compound	symmetry	case	lab value	theory	result
ordered Ga0.625Al0.375P0.625As0.375	No. 1	Zn-for-Al substitution (next to 1 As, 1 Ga and 2 P), sublattice concentration 1/6	-	LDA	computed largest eigenvalue gap in the neighborhood of the Fermi level 0.285 eV; computed energy of the lowest unoccupied state relative to the highest occupied state 0.000 eV
gamma-anhydrous calcium sulfate	No. 181	neutral S self-interstitial, cell size N_atoms = 54	-	SCAN0	computed largest eigenvalue gap in the neighborhood of the Fermi level 5.552 eV; computed energy of the lowest unoccupied state relative to the highest occupied state 5.552 eV
distrontium stannate (Sr2SnO4)	No. 138	Na-for-Sr substitution, sublattice concentration 1/8	undoped Sr2SnO4 (Cmce): optical gap 4.6 eV (roughly, at an unstated temperature, by optical absorption)	rMS-RPBEl	computed largest eigenvalue gap in the neighborhood of the Fermi level 3.211 eV; computed energy of the lowest unoccupied state relative to the highest occupied state 0.000 eV
ordered CdS0.6Se0.4	No. 71	neutral missing S atom (site 2 of 2), cell size N_atoms = 30	-	r2SCAN	computed largest eigenvalue gap in the neighborhood of the Fermi level 0.229 eV; computed energy of the lowest unoccupied state relative to the highest occupied state 0.000 eV
Cd3ZnS3Se	Amm2	-	-	HSE06	computed largest eigenvalue gap in the neighborhood of the Fermi level 1.814 eV; computed energy of the lowest unoccupied state relative to the highest occupied state 1.814 eV
C-type lanthanum sesquioxide	-	W-for-La substitution (site 1 of 2), sublattice concentration 1/16	La2O3 (C-form, Ia-3): optical gap 5.6 eV (film, onset of strong absorption, UV absorption edge)	r2SCAN+rVV10	computed largest eigenvalue gap in the neighborhood of the Fermi level 2.826 eV; computed energy of the lowest unoccupied state relative to the highest occupied state 0.382 eV
ZnAl2SnN4	Pm	Bi substituting for Sn, 1 in 4	-	LDA	computed largest eigenvalue gap in the neighborhood of the Fermi level 0.802 eV; computed energy of the lowest unoccupied state relative to the highest occupied state 0.000 eV
Al7As6Sb	R3m	neutral H interstitial, 42-atom cell	-	HSE06	computed largest eigenvalue gap in the neighborhood of the Fermi level 1.266 eV; computed energy of the lowest unoccupied state relative to the highest occupied state 0.000 eV
glaserite-type Rb1.5Na0.5RuO4	-	neutral Na self-interstitial, cell size N_atoms = 28	-	r2SCAN	computed largest eigenvalue gap in the neighborhood of the Fermi level 0.344 eV; computed energy of the lowest unoccupied state relative to the highest occupied state 0.254 eV
Ge4NiPt3Ti4	No. 38	As-for-Ge substitution (next to 4 Pt), sublattice concentration 1/8	-	HSE06	computed largest eigenvalue gap in the neighborhood of the Fermi level 0.914 eV; computed energy of the lowest unoccupied state relative to the highest occupied state 0.000 eV
Mg3Sn2ZnO6	Pm	-	-	rVV10	computed largest eigenvalue gap in the neighborhood of the Fermi level 1.898 eV; computed energy of the lowest unoccupied state relative to the highest occupied state 1.898 eV
ordered Ga0.25Al0.75P0.25As0.75	No. 25	Hg-for-Ga substitution, sublattice concentration 1/4	-	r2SCAN+D3(BJ)-ATM	computed largest eigenvalue gap in the neighborhood of the Fermi level 1.567 eV; computed energy of the lowest unoccupied state relative to the highest occupied state 0.000 eV
Lu2O4Zn	No. 12	Al-for-Zn substitution, sublattice concentration 1/4	-	HSE06	computed largest eigenvalue gap in the neighborhood of the Fermi level 2.185 eV; computed energy of the lowest unoccupied state relative to the highest occupied state 1.070 eV; net spin magnetisation per cell 1 Bohr magnetons; maximum spin magnetic moment on a single atom 0.072 Bohr magnetons
pyrochlore indium digermanate	-	Si-for-Ge substitution, sublattice concentration 1/8	undoped In2Ge2O7 (C2/m): band gap 4.43 eV	HSE06	computed largest eigenvalue gap in the neighborhood of the Fermi level 3.115 eV; computed energy of the lowest unoccupied state relative to the highest occupied state 3.115 eV
ordered Mg0.5Cd1.5SnO4	No. 6	neutral Cd antisite on the Mg site, cell size N_atoms = 56	-	PBEsol	computed largest eigenvalue gap in the neighborhood of the Fermi level 0.846 eV; computed energy of the lowest unoccupied state relative to the highest occupied state 0.846 eV
ordered Hg0.5Zn0.5S0.5Se0.5	No. 17	-	-	HSE06	computed largest eigenvalue gap in the neighborhood of the Fermi level 1.165 eV; computed energy of the lowest unoccupied state relative to the highest occupied state 1.165 eV
KNaTeBr6	P312	neutral Na interstitial, 27-atom cell	-	TASK	computed largest eigenvalue gap in the neighborhood of the Fermi level 2.505 eV; computed energy of the lowest unoccupied state relative to the highest occupied state 0.000 eV
As2BaSrZn	No. 36	Al-for-Zn substitution, sublattice concentration 1/6	-	HSE06	computed largest eigenvalue gap in the neighborhood of the Fermi level 1.080 eV; computed energy of the lowest unoccupied state relative to the highest occupied state 0.000 eV
ordered WSe0.5Te1.5	No. 187	neutral Se antisite on the Te site (site 2 of 3), cell size N_atoms = 48	-	rVV10	computed largest eigenvalue gap in the neighborhood of the Fermi level 0.265 eV; computed energy of the lowest unoccupied state relative to the highest occupied state 0.265 eV
FrBrCl3	P1	neutral Br-on-Cl antisite (site 4 of 6), 30-atom cell	-	PBEsol	computed largest eigenvalue gap in the neighborhood of the Fermi level 2.429 eV; computed energy of the lowest unoccupied state relative to the highest occupied state 2.429 eV
CuAlSe2	P42/m	neutral Se vacancy, 32-atom cell	undoped CuAlSe2 (chalcopyrite, I-42d): band gap 2.65 eV (110 K)	r2SCAN	computed largest eigenvalue gap in the neighborhood of the Fermi level 2.560 eV; computed energy of the lowest unoccupied state relative to the highest occupied state 2.560 eV
GaAl4P2As3	I-4m2	neutral Ga-on-Al antisite (next to 2 As and 2 P), 50-atom cell	-	SG4	computed largest eigenvalue gap in the neighborhood of the Fermi level 1.300 eV; computed energy of the lowest unoccupied state relative to the highest occupied state 1.300 eV
Ga2HgS2Se2	No. 1	neutral missing Ga atom (site 1 of 2), cell size N_atoms = 35	-	HSE06	computed largest eigenvalue gap in the neighborhood of the Fermi level 0.890 eV; computed energy of the lowest unoccupied state relative to the highest occupied state 0.890 eV; net spin magnetisation per cell 1 Bohr magnetons; maximum spin magnetic moment on a single atom 0.439 Bohr magnetons
rhombohedral BiFeO3	R3c	Y substituting for Bi, 1 in 8	-	B3LYP	computed largest eigenvalue gap in the neighborhood of the Fermi level 3.504 eV; computed energy of the lowest unoccupied state relative to the highest occupied state 3.504 eV; net spin magnetisation per cell 0.000 Bohr magnetons; maximum spin magnetic moment on a single atom 4.020 Bohr magnetons